Computed values

HISS gives a neutral K vacancy (9-fold site) in K3Ag2F7 (space group Ccce) (24-atom cell) a DOS within ~0.4 eV of E$_{F}$ of 0.164 states/eV per atom.

rigid-ion Morse (force field) predicts that the (11-20) surface of ilmenite NiTiO3 (space group R-3) (7.5 Å film) (remark: not the ground state) has a surface energy per unit area of 1.8 J/m^2.

Experimentally, undoped Ni3V2O8 (Kagome staircase, Cmce) has a band gap of 2.29 eV (single crystal, 300 K, optical absorption). GW (G0W0@r2SCAN) gives Pt at the Ni position (Pt$_{Ni}$) (site 2 of 2) in kagome-staircase Ni$_{3}$V$_{2}$O$_{8}$ (site fraction 1/6) (remark: doubtful) a computed maximum gap around the Fermi energy of 1.585 eV.

PBEsol gives the (10$\bar{1}$0) surface of Ga3 Sr2 Zn6 (space group #189) (film 13.3 angstroms in thickness) a DOS within ~0.2 eV of E$_{F}$ of 0.428 states/eV per atom.

PBEsol predicts that the (100) surface of Li2SrAsH (space group Cmcm) (6.3 Å film) has a conduction band minimum below the vacuum level of 2.5 eV.

r2SCAN predicts that a neutral native O interstitial (O$_{i}$) in As2 Cd1 La2 O2 Zn1 (space group #115) (32 atoms/cell) has a maximum displacement of a host atom from its unrelaxed position of 0.540 Å.

LDA predicts that the (10$\bar{1}$0) surface of Cd1 Ga2 Hf1 O6 (space group #164) (film 11.9 angstroms in thickness) has a computed direct gap E$_{g}$,dir of 1.226 eV.

r2SCAN predicts that Zn at the Al position (Zn$_{Al}$) (14-fold site) in Al3 Pt1 Ru2 (space group #65) (site fraction 1/12) has an a-axis lattice constant of 4.190 Å, a cell length b of 12.60 Å, a cell length c of 3.067 Å, a ⟨d$_{NN}$⟩ (dopant site, 14-fold coordination) of 2.774 Å and a ΔV/V (per-atom volumes) of 0.127 %.

HSE06 gives a sheet of Bi1 Br1 Se1 (remark: doubtful) an E$_{vac}$ − E$_{VBM}$ of 7.1 eV.

SOGGA predicts that the (11$\bar{2}$0) surface of Ag1 La1 Pb1 (space group #186) (film 9.7 angstroms in thickness) (remark: doubtful: it includes the strain energy of another functional's geometry) has a surface energy per unit area of 1.1 J/m^2.

r2SCAN gives Ga substituting for Si in Pt3Pd3Ge2Si (space group P-6) (16.7% Ga) an a-axis lattice constant of 6.533 Å, a cell length c of 3.682 Å, a ⟨d$_{NN}$⟩ (dopant site, 9-fold coordination) of 2.629 Å and a ΔV/V (per-atom volumes) of 0.211 %.

r2SCAN+rVV10 predicts that the (11$\bar{2}$0) surface of F6 In1 Mn1 V1 (space group #149) (film 11.0 angstroms in thickness) (remark: doubtful: it includes the strain energy of another functional's geometry) has a surface energy per unit area of 0.4 J/m^2.

HSE12 predicts that a (101) film of Au5 Co1 (approx. thickness: 11 Å, orientation: {331} (parent cubic basis), substitution: Ni for outermost Au) has a computed band gap E$_{g}$ of 0.0 eV.

SevenNet-l3i5 (machine-learned potential) gives C2 Hf1 N2 Ti3 (space group #99) a compression modulus of 257 GPa.

PBEsol predicts that a (001) film of Co3 Ru2 (t$_{film}$ ≈ 13 Å, surface ∥ parent {110}_cubic) has a net spin moment of 0.8 Bohr magnetons per atom.

HSE06 gives the (001) surface of Hf3Zr2Ti2N7 (space group C2/m) (13.9 Å film) (remark: doubtful: it includes the strain energy of another functional's geometry) a surface energy per unit area of 2.3 J/m^2.

SevenNet-0 (machine-learned potential) predicts that Ac2 As1 Cd2 O2 P1 (space group #74) has a transverse elastic wave velocity in the polycrystal of 1.966 km/s and a Debye temperature Θ$_{D}$ from the average sound velocity of 234.3 K.

PBEsol predicts that Ge2 Lu2 O7 (space group #12) has an electron band mass of 0.40 m₀.

HSE06 predicts that Al2 Se2 Te1 (space group #109) has a mean atomic volume of 29 Å³ per atom.

r2SCAN predicts that a neutral As-on-P antisite (As$_{P}$) (site 5 of 6) in Al2 As1 Ga2 P3 (space group #1) (32-atom supercell, referenced to the pure elements) has a formation enthalpy of 0.2 eV.

HSE06 gives In6 Ni3 Pd1 (space group #156) a computed band gap E$_{g}$ of 0.0 eV.

r2SCAN gives a neutral vacancy on the W sublattice (V$_{W}$) (site 4 of 4) in Ta1 W1 (space group #2) (supercell of 32 atoms, under tungsten-rich conditions) a formation enthalpy of 4.6 eV.

r2SCAN+SOC predicts that the (010) surface of C6 Nb2 Sc3 Ta1 (space group #12) (film 4.8 angstroms in thickness) (remark: doubtful: it includes the strain energy of another functional's geometry) has a surface energy per unit area of 3.4 J/m^2.

HSE06 gives Au2 Mg4 Pd1 (space group #166) a DOS within ~0.2 eV of E$_{F}$ of 0.282 states/eV per atom.

PBEsol predicts that the (110) surface of Al5 Fe4 Ga1 (space group #123) (film 8.2 angstroms in thickness) has a ⟨d$_{NN}$⟩ of 2.461 Å, a film thickness measured between the outermost atomic centers of 7.024 Å and a shortest interatomic distance of 2.389 Å.

rev-vdW-DF2 predicts that Hf1 Se6 Ta1 Zr1 (space group #156) has a DOS within ~0.4 eV of E$_{F}$ of 0.287 states/eV per atom.

r2SCAN predicts that the (110) surface of Bi1 In1 Mg1 Sn1 (space group #99) (film 14.6 angstroms in thickness) has a workfunction of 4.0 eV.

HSE06 gives Br2 Cs1 (space group #139) a mean atomic volume of 49 Å³ per atom.

PBEsol predicts that a neutral vacancy on the Rh sublattice (V$_{Rh}$) in CsCl-type MnRh (supercell of 32 atoms, under manganese-rich conditions) has a formation enthalpy of 2.0 eV.

PBEsol+DMFT predicts that Cr3CoTe8 (space group C2/m) has a computed band gap E$_{g}$ of 0.0 eV.

PBEsol predicts that the (101) surface of Rh5 Si1 Zn4 (space group #123) (film 5.8 angstroms in thickness) has a DOS within ~0.2 eV of E$_{F}$ of 0.844 states/eV per atom.

HSE06 predicts that Al1 Bi1 S2 (space group #13) has a DOS within ~0.2 eV of E$_{F}$ of 0.087 states/eV per atom.